Measurements on MgTi2O5 (Cmcm) find a = 3.745, b = 9.749, c = 9.991 Å (powder XRD, on the paper's own axes) and a density of 3.58 g/cm³. PBE gives karrooite (MgTi₂O₅) a lattice constant a of 3.753 Å, a lattice constant b of 9.814 Å, a lattice constant c of 10.12 Å, a density of 3.564 g/cm³ and a mean distance to the nearest neighbour of 1.899 Å. GLLB-SC predicts that Ge₄STe₃ (Pm, no. 6) has a hole mass (harmonic mean over directions) of 0.120 m_e.